Computed values

We ran DFT (PBEsol) on orthorhombic Ta2Zn [No. 69] (+2% uniaxial strain along [010]) and found that its theoretical Eg is 0.00 eV.

We ran DFT (r2SCAN) on M'-type YTaO4 (+2.4% shear strain between [010] and [001]) and found that its theoretical Eg is 4.58 eV. In the lab, YTaO4 (P2/c) shows an optical gap of 5.1 eV (at an unstated temperature, from absorption and luminescence, on a powder).

We ran TASK on rhombohedral LiGaO2 [No. 166] and found that its theoretical Eg is 5.07 eV. When LiGaO2 (Pna21) is measured, the band gap is 5.2 eV.

When tetragonal La3ScPt4 [No. 123] is calculated with DFT (r2SCAN), the theoretical Eg is 0.00 eV.

We ran hybrid DFT (HSE06) on orthorhombic Hf2NbSb [No. 40] and found that its theoretical Eg is 0.00 eV.

We ran r²SCAN+D4 on monoclinic C4Br2F6Te [No. 15] and found that its theoretical Eg is 2.82 eV.

When BaCaBiF [P4/nmm] is calculated with hybrid DFT (HSE06), the theoretical Eg is 1.54 eV.

When BaCdTiSe4 [P21/m] (+2% biaxial strain in the (100) plane, other dimensions held) is calculated with DFT (PBEsol), the theoretical Eg is 1.20 eV.

We ran DFT (PBEsol) on La5Sb4As [Immm] and found that its theoretical Eg is 0.00 eV.

When tetragonal NaAuF4 [No. 123] is calculated with hybrid DFT (HSE06), the theoretical Eg is 0.00 eV.

We ran DFT (r2SCAN) on monoclinic ScZrCoSi2 [No. 12] and found that its theoretical Eg is 0.00 eV.

When trigonal Co3Pd2 [No. 164] is calculated with DFT-LDA, the theoretical Eg is 0.00 eV.

We ran hybrid DFT (HSE06) on tetragonal Na2MgH4 [No. 139] and found that its theoretical Eg is 4.52 eV.

When tetragonal YInOTe2 [No. 129] is calculated with hybrid DFT (HSE06), the theoretical Eg is 0.00 eV.

When MgAl2O4 spinel [No. 227] (+1.5% uniaxial strain along [111], other dimensions held) is calculated with AM05, the theoretical Eg is 5.16 eV.

We ran hybrid DFT (HSE06) on cubic Ba2LaNbO6 [No. 225] and found that its theoretical Eg is 4.60 eV.

We ran hybrid DFT (HSE06) on Ni4AgPdSn8 [C2/m] (-3% biaxial strain in the (001) plane) and found that its theoretical Eg is 0.00 eV.

When monoclinic YAgSSe [No. 4] (at 6 GPa) is calculated with DD-r²SCANH, the theoretical Eg is 1.94 eV.

When tetragonal Ce2Se2BrCl [No. 115] (+2% uniaxial strain along [001]) is calculated with OFR2, the theoretical Eg is 0.00 eV.

We ran TASK on rhombohedral CS14 [No. 166] (at 0.5 GPa) and found that its theoretical Eg is 3.29 eV.

When monoclinic ordered TiS0.8Se1.2 [No. 12] (C2/m order with 53% unlike pairs) is calculated with rev-vdW-DF2, the theoretical Eg is 0.00 eV.

When trigonal B2Se3 [No. 152] is calculated with r²SCAN+rVV10, the theoretical Eg is 1.93 eV.

We ran hybrid DFT (HSE06) on cubic ScNiLiAl [No. 216] and found that its theoretical Eg is 0.00 eV.

When hexagonal Lu3NiAl3Ge2 [No. 189] is calculated with DFT (r2SCAN), the theoretical Eg is 0.00 eV.